compound  symmetry  case  method  remark  result  experimental value
GeSiO4  P21212  +1.2% biaxial strain in the (100) plane  rigid-ion Morse (force field)  -  strain energy 4.526 meV per atom; average of the two in-plane principal stresses (tension taken as positive) 6.673 GPa  -
ordered Ta0.5Nb0.5Co2  No. 187  FM ordering  DFT (PBEsol)  -  density of states within about 0.4 eV of the Fermi energy 1.477 states/eV per atom; spin polarisation of the electronic states near the Fermi level -7.80 %; maximum local spin moment 0.671 μB  -
zinc-blende InP  F-43m  -1% uniaxial strain along [110]  GW (G0W0@PBE)  -  calculated VBM–CBM gap 1.25 eV  unstrained InP (sphalerite, F-43m): band gap 1.3 eV
B6N5P  No. 155  -  GFN1-xTB (tight binding)  -  electron effective mass m* 0.97 m_e  -
Mn4FeVO8  C2/m  -  PBE+U  -  formation energy -2.07 eV atom⁻¹  -
14H-carborundum  No. 156  -  PBE0@PBE  -  calculated VBM–CBM gap 3.36 eV  SiC (4H polytype, P63mc): band gap 3.26 eV
Ru2IrTiSi4  No. 6  -  rSCAN  doubtful: it includes the strain energy of another functional's geometry  formation energy -0.47 eV atom⁻¹  -
wurtzite CdTe  P63mc  -1% uniaxial strain along [0001]  MACE-MPA-0+D3(BJ) (machine-learned potential)  -  strain energy 0.544 meV per atom; tension-positive uniaxial stress -0.493 GPa  -
TiZr2C3  No. 164  -  DFT (PBEsol)  doubtful: it includes the strain energy of another functional's geometry  formation energy -0.88 eV atom⁻¹  -
WSiC2  P3m1  -  DFT (PBEsol)  -  mean atomic volume 11.5 Å³ per atom  -
β-H2NiO2  -  at 2 gigapascals  LDA+U  -  minimum optical phonon frequency ω_min at the Γ point (imaginary modes negative) 362.9 cm⁻¹  -
Hf2ScNaO6  No. 25  -  DFT (PBEsol)  -  electron effective mass m* 0.79 m_e  -
YbSi  No. 63  uniaxially strained by -0.8% along [100]  DFT (PBEsol)  -  mean atomic volume 22.2 Å³ per atom  -
ordered Ge0.7Si0.3  No. 160  -  SCAN  -  harmonic average of the effective mass of holes over crystal directions 0.089 m_e  -
PbCuF6  No. 2  +2.25% shear deformation between [001] and [100]  DFT (PBEsol)  -  nearest-neighbor distance averaged over all atoms 1.972 Å; distance from fluorine to the closest atom in its first coordination shell 1.916 Å; longest F–neighbour distance in the first coordination sphere 2.126 Å  -
La2Se2HI  No. 25  +2% biaxial strain parallel to (100)  GW (G0W0@PBE)  -  calculated direct band gap 1.159 eV  -
ordered Hf0.5Zr0.5O2  No. 7  at 7.5 gigapascals  DFT (PBEsol)  -  lattice parameter along the a axis 5.003 Å; length of lattice vector b 5.184 Å; lattice constant c 5.116 Å; calculated density 8.443 g/cm^3; nearest-neighbor distance averaged over all atoms 2.050 Å  -
GaFe2O4  No. 74  +0.5% biaxial strain parallel to (100)  WC  -  magnetic moment per atom 0.07 μB/atom  unstrained GaFe2O4 (spinel, Fd-3m): saturation moment per atom 0.667 μB (slowly cooled)
Cu2PtRh  No. 123  -  DFT (PBE)  doubtful: it includes the strain energy of another functional's geometry  formation energy 0.07 eV atom⁻¹  -
AlGa2P3  No. 156  -  GFN1-xTB (tight binding)  -  mean atomic volume 22.1 Å³ per atom  -
K3CrF7  P4/mbm  spins ferromagnetic  vdW-DF2  -  magnetic moment per atom 0.18 μB/atom  -
GaGe  No. 216  using the SnGe cell parameters  DFT-LDA  -  compression modulus 20 GPa  -
LuCaBaAsO6  No. 131  +2% biaxial strain parallel to (001)  PBE+D3  -  electron effective mass m* 0.35 m_e  -
dilithium carbonate (Li2CO3)  No. 194  -  DFT (PBE)  -  mean atomic volume 9.8 Å³ per atom  Li2CO3 (C2/c): volume 9.74 Å³/atom (diffraction)
MgCu2  Fd-3m  at 15 GPa  DFT (PBEsol)  -  lattice parameter along the a axis 6.689 Å; calculated density 6.719 g/cm^3; nearest-neighbor distance averaged over all atoms 2.501 Å; distance from copper to the closest atom in its first coordination shell 2.365 Å; longest Cu–neighbour distance in the first coordination sphere 2.365 Å; relative volume change -10.52 %  MgCu2 (Fd-3m) at ambient pressure: density 5.76 g/cm³ (single crystal, 298 K); MgCu2 (C15, Fd-3m) at ambient pressure: a = 7.034 Å
HfBa2O4  No. 139  -  DFT (PBE)  -  Voigt–Reuss–Hill shear modulus 59.67 GPa; isotropic Young's modulus in the Voigt–Reuss–Hill (VRH) scheme 151.6 GPa; C11 222.4 GPa; C12 55.04 GPa; C13 63.19 GPa  -
SnPF  No. 187  -  DFT (PBEsol)  -  mean atomic volume 16.0 Å³ per atom  -
PbSrTa2O6  P4/mmm  -  DFT (PBEsol)  -  minimum optical phonon frequency ω_min at the Γ point (imaginary modes negative) 30.45 cm⁻¹  -
MoW3S4Se4  No. 156  uniaxially strained by +1.2% along [1-100]  PBE+D3(BJ)  -  lattice parameter along the a axis 3.241 Å; lattice constant c 24.88 Å; calculated density 8.069 g/cm^3; nearest-neighbor distance averaged over all atoms 2.460 Å; distance from tungsten to the closest atom in its first coordination shell 2.413 Å; longest W–neighbour distance in the first coordination sphere 2.540 Å  -
VSiC2  No. 186  uniaxially strained by -2.25% along [1-100]  r2SCAN meta-GGA  -  lattice parameter along the a axis 3.052 Å; lattice constant c 10.55 Å; calculated density 3.965 g/cm^3; nearest-neighbor distance averaged over all atoms 1.889 Å; distance from silicon to the closest atom in its first coordination shell 1.857 Å; longest Si–neighbour distance in the first coordination sphere 1.922 Å  -
VAgO2F2  No. 11  -  PBE+U  -  maximum local spin moment 0.000 μB  -
TiZr2Pb3O9  No. 38  -  DFT (PBE)  -  harmonic average of the effective mass of holes over crystal directions 0.524 m_e  -